First-principles data

Co$_{5}$In$_{2}$Ni (Cm) by HSE12s -> total magnetic moment per atom 1.39 μB/atom
UCu$_{2}$Ge$_{2}$ (I4/mmm) by PBEsol+SOC -> total magnetic moment per atom 0.43 μB/atom [measured: saturation moment per atom 0.348 μB (single crystal, 2 K, SQUID magnetometry)]